First-principles data

Ra2SrCaBr8 (C2/m), +3% uniaxial strain along [010], other dimensions held by HSE => calculated band-gap energy 4.96 eV
triclinic CaBr<sub>2</sub>Cl<sub>2</sub> (P-1) by optB88-vdW => calculated band-gap energy 1.89 eV
tetragonal AgAu<sub>5</sub>Ga<sub>2</sub> (I4/mmm) by HISS (remark: doubtful: it relaxed to a cell whose proportions differ from the given one's by over 8%) => calculated band-gap energy 0.00 eV
tetragonal beryllium telluride (P4<sub>2</sub>/mnm) by HSE => calculated band-gap energy 2.69 eV; vs lab value: BeTe (zincblende, F-43m): band gap 2.7 eV
tetragonal Ti<sub>3</sub>WAu<sub>2</sub> (P4/mmm) by HSE => calculated band-gap energy 0.00 eV
tetragonal Mo<sub>2</sub>AlRh (P4/mmm) by r²SCAN => calculated band-gap energy 0.00 eV
Zn7S2Se2Te3 (R3m) by HSE => calculated band-gap energy 1.35 eV
monoclinic Li<sub>2</sub>AlIrO<sub>4</sub> (P2/m) by HSE => calculated band-gap energy 3.43 eV
α-quartz silicon dioxide (P3<sub>2</sub>21), at 4 GPa by GGA-PBEsol => calculated band-gap energy 5.96 eV; vs lab value: SiO2 (quartz, P3121) at ambient pressure: band gap 9.0 eV (approximate)
monoclinic TiSi<sub>3</sub>C<sub>4</sub> (Cm) by HSE => calculated band-gap energy 2.25 eV
rhombohedral gallium sesquisulfide (R-3c) by HSE => calculated band-gap energy 1.53 eV; vs lab value: Ga2S3 (α, monoclinic, Cc): optical gap 3.44 eV
alpha-NbPd<sub>3</sub>, biaxially strained by -0.5% in the (110) plane by GGA-PBEsol => calculated band-gap energy 0.00 eV
RbPCl3F (#1), cell parameters taken from RbAsCl3F by r²SCAN => calculated band-gap energy 3.99 eV
monoclinic LiVS<sub>3</sub> (Cm) by PBEsol+U => calculated band-gap energy 1.18 eV
cubic ScRuRhGa (F-43m) by DFT-LDA => calculated band-gap energy 0.00 eV
TiO2(B) (C2/m) by HSE => calculated band-gap energy 4.38 eV; vs lab value: band gap 3.0 eV (TiO2 (B), n-type)